Simulation summary

crystal, symmetry, system, lab value, theory, remark, result
Cr4 Pd1, Fmmm, on the lattice of V4Pd, -, PET-OMat-S (machine-learned potential), without LO-TO splitting, ω_max(Γ) 248 1/cm
Pd2Cu3In, P-62m, -, -, PET-MAD-S 1.6 (machine-learned potential), -, incompressibility 98 GPa
Ni1 Pt1 Ta1 Zn1, I-4m2, -, -, r2SCAN meta-GGA, -, volumetric mass density 14.66 g/cm^3; average nearest-neighbor distance ⟨dNN⟩ 2.678 angstrom; unit-cell edge length a 3.787 angstrom; unit-cell parameter c 7.896 angstrom; Zn-site bond length averaged over the 12 nearest neighbours 2.716 angstrom
Ni1 Pd2 Ta1, P4/mmm, -3.6% biaxial strain in the (001) plane, -, GGA-PBEsol, -, theoretical band-gap energy 0.0 eV
Ba1 Fe1 P2 Rh1, I-4m2, -, -, PET-OMat-S (machine-learned potential), -, formation energy -0.9 eV per atom
Ga1 Mn1 Ni1, I4mm, -, -, GGA-PBEsol, -, net magnetic moment μ 0.9 Bohr magnetons per atom
Ba1 Pd1 Si3, Fmm2, -, -, HSE06 hybrid DFT, -, D(E) averaged from about 0.4 eV below to about 0.4 eV above EF 0.296 states/eV per atom
cesium hexafluorotitanate(IV), P-3m1, -, "a = 6.213, c = 5.004 Å (295 K, X-ray diffraction), density = 4.1 g/cm³", r2SCAN meta-GGA, -, unit-cell edge length a 6.206 angstrom; unit-cell parameter c 4.954 angstrom; volumetric mass density 4.298 g/cm^3; average nearest-neighbor distance ⟨dNN⟩ 2.163 angstrom
La1 P1 Pd1, P-6m2, -, -, PET-OMAD-S (machine-learned potential), -, formation energy -1.4 eV per atom
Bi1 K3 O9 Ta2, P-3m1, -, -, MVS, -, theoretical Eg (direct) 2.829 eV
Al1 Hf1 Ir1 Ru1, F-43m, +2% uniaxial strain along [111], -, DFT-LDA, -, theoretical band-gap energy 0.0 eV
Ca1 Ge1 Rh1 Si2, I4mm, -, -, HSE06 hybrid DFT, -, lowest optical phonon frequency at Γ (imaginary shown as negative) 116.3 1/cm
V2C, P-31m, -, -, GGA-PBEsol, -, room-temperature resistivity 33 μΩ-cm
Al1 As1 B3 P3, Amm2, at 1.5 GPa, -, DFT-LDA, without LO-TO splitting, ω_max(Γ) 713 1/cm
Ca2 Co1 N1 Pt1, P4/mmm, -, -, PET-OMat-S (machine-learned potential), without LO-TO splitting, ω_max(Γ) 885 1/cm
Ba2 Ca4 Mg3 Sr3, C2/m, -, -, PET-MAD-S 1.6 (machine-learned potential), -, volume 44 Å³ per atom